[hybrid DFT (HSE06)] chalcopyrite copper gallium sulfide: highest vibration at Γ, without the longitudinal shift, in HSE06 = 364 cm⁻¹, strength of the strongest infrared line in HSE06 = 390 km/mol per formula unit, strength per volume of all the infrared lines in HSE06 = 12.89 km/mol per Å³, share of the strongest infrared line in the strength of all, in HSE06 = 40 %, frequency of the strongest infrared line in HSE06 = 329 cm⁻¹ [measured: highest zone-centre phonon = 372 cm⁻¹ (chalcopyrite, Raman spectroscopy)]
[vdW-DF3-opt2] hexagonal TaTe2 (tantalum ditelluride) (#186): volume = 26.3 Å³/atom [measured: TaTe2 (C2/m): volume = 26.32 Å³/atom (diffraction)]
[r2SCAN+rVV10] cubic C (carbon) (#227): formation energy = 0.07 eV/atom [measured: formation enthalpy = 1.9 kJ/mol, or 0.0197 eV/atom (diamond, from graphite)]
[r2SCAN+U] Li3Fe5Cr10O24 (Cm): bulk modulus = 171 GPa
[DFT (r2SCAN)] monoclinic Zn2CoTa2O8 (#15): density = 7.76 g/cm³, energy above competing phases = 16 meV/atom, cohesive energy = 5.88 eV/atom
[PBEsol, with HSE06's band energies] chalcopyrite-type NaPN2: acoustic phonons' share of the electrons' resistance, to the nearest 5% = 20 %, momentum relaxation time of electrons = 22 fs, electron mobility from full matrix elements, along the best axis = 45 cm²/(V s), size of the Seebeck coefficient with 10¹⁸ electrons per cm³, by that model = 440 μV/K, electrons' density-of-states mass on HSE06's bands = 0.89 mₑ, electron mobility in the basal plane, where the crystal is tetragonal, trigonal or hexagonal = 45 cm²/(V s)
[r2SCAN, with HSE06's ε∞] monoclinic SrLaZnRuO6 (#7): static dielectric constant = 25.6
[DFT (r2SCAN)] orthorhombic Sc4As3Se (#65): resistivity at 300 K of a square wire 8 nm wide in r2SCAN, with any correction for spin-orbit coupling = 32.2 μΩ cm, Drude lifetime of the electrons at 300 K = 20.3 fs, phonon-limited resistivity at 77 K by Ziman's formula in r2SCAN, with any correction for spin-orbit coupling = 1.69 μΩ cm, plasma energy in r2SCAN = 3.83 eV, rise of the phonon-limited resistivity with temperature at 300 K in r2SCAN, with any correction for spin-orbit coupling = 0.386 % per K, ratio of the highest to the lowest resistivity by direction in r2SCAN, with any correction for spin-orbit coupling = 1.03
[HSE06+D3] beta-GaSe (P63/mmc): volume = 23.7 Å³/atom [measured: volume = 24.24 Å³/atom (diffraction)]
[DFT (r2SCAN)] monoclinic Zr8O3N2(100) (#12): work function = 4.04 eV
[DFT (r2SCAN)] spinel Lu2CdS4: magnetic moment = 0.00 μB/atom
[r2SCAN, with independent particles] orthorhombic Sr2Pd2Ge (#43): film's extinction coefficient k at 248 nm = 1.70, film's refractive index n at 248 nm = 1.46